Simulation summary

We ran DFT-PBEsol on trigonal lead germanide PbGe7 (space group No. 156) and found that its density is 5.992 g/cm³, its mean distance to the nearest neighbour is 2.493 Å, its lattice constant a is 4.098 Å, its lattice constant c is 13.64 Å and its mean distance from the Pb site to its 4 nearest neighbours is 2.654 Å.

When trigonal intermetallic Fe2MnNi (space group No. 156) is calculated with DFT-PBE, the Drude plasma energy (along c) is 4.049 eV, the resistivity times mean free path, ρλ (mean over directions) is 6.049 10⁻¹⁶ Ω m², the resistivity times mean free path, ρλ (in the basal plane) is 5.240 10⁻¹⁶ Ω m² and the resistivity times mean free path, ρλ (along c) is 8.749 10⁻¹⁶ Ω m².

We ran DFT-PBEsol on rhombohedral sodium lithium tantalum oxide NaLiTa2O6 (space group No. 146) (remark: without LO-TO splitting) and found that its highest zone-center phonon is 926 cm-1.

We ran PET-OMat-S (machine-learned potential) on tetragonal Te2MoO9 (space group No. 123) (remark: without LO-TO splitting) and found that its highest zone-center phonon is 824 cm-1.

When layered hexagonal aluminium nitride (biaxially strained by -0.75% in the (10-10) plane) is calculated with rev-vdW-DF2, the computed band gap is 3.7 eV. Experimentally, unstrained AlN (P63mc) has a band gap of 6.19 eV (7 K).

We ran DFT-PBE on monoclinic LaScSi2O7 (space group No. 5) and found that its formation energy is -3.2 eV/atom.

We ran DFT-PBE on a sheet of CdNiTiTe4 (+1% biaxial strain in its plane) and found that its computed band gap is 0.0 eV.

When SrLu2Mn2O7 (space group C2/m) is calculated with PBE+U, the lattice constant a is 5.562 Å, the lattice constant b is 19.31 Å, the lattice constant c is 5.499 Å and the β of the conventional cell is 90.00 °.

We ran DFT-PBE on monoclinic titanium vanadium silicide Ti3VSi4 (space group No. 6) and found that its density of states within about 0.2 eV of the Fermi level is 0.544 states/eV per atom.

When MgNiO2 (space group R-3m) is calculated with PW91, the largest spin moment on one atom is 1.547 μB.

When orthorhombic HfSi2O6 (space group No. 21) (biaxially strained by -0.8% in the (100) plane) is calculated with DFT-PBE, the electron effective mass is 0.57 m_e.

We ran DFT-PBEsol on rhombohedral MoHfCN (space group No. 160) and found that its volume is 11 Å³/atom.

We ran PW91 on orthorhombic WOS (space group No. 65) (remark: doubtful: it includes the strain energy of another functional's geometry) and found that its formation energy is -1.0 eV/atom.

We ran PET-OMAD-S+D3(BJ) (machine-learned potential) on YGaAl2N4 (space group P-42m) (remark: without LO-TO splitting) and found that its highest zone-center phonon is 697 cm-1.

We ran DFT-PBE on rhombohedral Sn3Ge3As8 (space group No. 166) (at 2 GPa) and found that its volume is 25 Å³/atom.

We ran WC on Ti3VO8 (space group Immm) (remark: doubtful) and found that its density of states within about 0.4 eV of the Fermi level is 0.282 states/eV per atom and its spin polarisation near the Fermi level is 88.42 %.